Simulation summary

formula, space group, system, theory, remark, result, expt.
tetragonal FeCo2Pt2Pd3, P4/nmm, 2 + 2 superlattice, MACE-MPA-0 (machine-learned potential), -, incompressibility 198 GPa, -
orthorhombic calcium iridate, Cmcm, -, PBEsol+SOC, -, DOS within ~0.4 eV of EF 0.491 states/eV per atom; max. atomic spin moment ms 0.030 μB, -
hexagonal TiMgGa, P6_3/mmc, -, HSE, -, C33 205.9 GPa; C44 76.51 GPa; Poisson's ratio (Voigt–Reuss–Hill average) 0.227; vL (polycrystal) 6.170 km/s; S-wave velocity of the polycrystalline material 3.665 km/s; θD from the mean sound velocity 470.5 K, -
C54 TiSi2, Fddd, -, GGA-PBEsol, -, atomic volume 13.8 Å3/atom, volume = 14.14 Å³/atom (diffraction)
tetragonal LaYCd6, P4/mmm, 1 + 1 superlattice, GGA-PBEsol, -, DOS within ~0.4 eV of EF 0.370 states/eV per atom; VRH shear modulus G 24.73 GPa; E_Hill 65.83 GPa; Poisson's ratio (Voigt–Reuss–Hill average) 0.331; vL (polycrystal) 3.465 km/s; S-wave velocity of the polycrystalline material 1.742 km/s, -
WZ indium monophosphide, -, -, DFT-LDA, -, VRH shear modulus G 33.94 GPa; E_Hill 88.03 GPa; C11 121.2 GPa; C12 53.23 GPa; C13 40.04 GPa; C33 141.1 GPa, "InP (F-43m): Young's modulus = 86 GPa; InP (zincblende, F-43m): shear modulus = 36.5 GPa (isotropic polycrystal average)"
trigonal Pd2Pt2SiGe, P3m1, 1 + 1 superlattice, GGA-PBEsol, -, DOS within ~0.4 eV of EF 0.317 states/eV per atom, -
tetragonal BSiGeAs, P-4, 2 + 2 superlattice, r²SCAN, -, E_form -0.03 eV/atom, -
Ti2CoSb, P21/m, -, r²SCAN+rVV10, -, calculated energy gap 0.00 eV, -
orthorhombic LaYNi2Au, Amm2, 3 + 3 superlattice, r²SCAN, -, calculated energy gap 0.00 eV, -
monoclinic Hf2Ta2InGa, P2/m, 1 + 1 superlattice, PET-OMat-S (machine-learned potential), -, E_form -0.09 eV/atom, -
rhombohedral silver indium disulfide, R3m, -, HSE, -, calculated energy gap 0.00 eV, "AgInS2 (chalcopyrite, I-42d): band gap = 1.9 eV"
PbAt2, -, ultrathin sheet, HISS+SOC, -, calculated energy gap 1.47 eV, -
monoclinic Ca2LaScCu2Se6, Pm, 1 + 1 superlattice, SG4, doubtful, orientationally averaged effective hole mass (harmonic average) 0.804 m₀, -
trigonal YBiO3, P3m1, 1 + 1 superlattice, SevenNet-0 (machine-learned potential), -, VRH shear modulus G 33.60 GPa; E_Hill 91.39 GPa; Γ-point frequency of the computational cell's topmost phonon branch 470.7 cm-1; Poisson's ratio (Voigt–Reuss–Hill average) 0.360; vL (polycrystal) 4.457 km/s; S-wave velocity of the polycrystalline material 2.085 km/s, -
hexagonal ZrVPt4Ga2, P-6m2, 1 + 1 superlattice, PET-OMat-S (machine-learned potential), -, atomic volume 16.8 Å3/atom, -